DFT results

Compound	Symmetry	System	experimental value	Functional	Remark	Result
1T-NbTe2	-	point defect Bi_Te, 5.56% Bi-doped	-	DFT (r2SCAN)	doubtful: the cells may differ in a second way, such as a distortion that only some of them made, so their differences needn't come from the stated change	mean density of states in a window of roughly ±0.4 eV centred on EF 0.451 states/eV per atom
Ga5Al2As7	Imm2	-	-	DFT-PBEsol	-	calculated largest energy gap near the Fermi level 0.786 eV; calculated energy separation between the highest filled and lowest empty states 0.786 eV
NaCdAs	F-43m	-	NaCdAs (Pnma): volume 22.71 Å³/atom (diffraction)	DFT (r2SCAN)	-	V/N 23.4 Å3/atom
Ta4Rh5	-	(100) thin film, parent-cubic {110} orientation, thickness of about 8 Å, with replacement of the outermost rhodium by ruthenium	-	DFT-PBEsol	-	mean density of states in a window of roughly ±0.2 eV centred on EF 0.865 states/eV per atom
hcp Al	P6_3/mmc	-	Al (Fm-3m): volume 16.41 Å³/atom (diffraction)	CHGNet 0.3.0 (machine-learned potential)	-	V/N 16.6 Å3/atom
Mg3Cd3STe5	P3m1	neutral Cd interstitial, 48-atom cell	-	DFT (r2SCAN)	-	calculated largest energy gap near the Fermi level 0.564 eV; calculated energy separation between the highest filled and lowest empty states 0.564 eV
YPdGe2	P21/m	-	-	DFT (r2SCAN)	-	formation energy per atom -0.77 eV/atom
ScPbIO6	P312	(11-20) slab, slab thickness = 10.7 Å	-	HSEsol	-	calculated minimum direct band gap 3.445 eV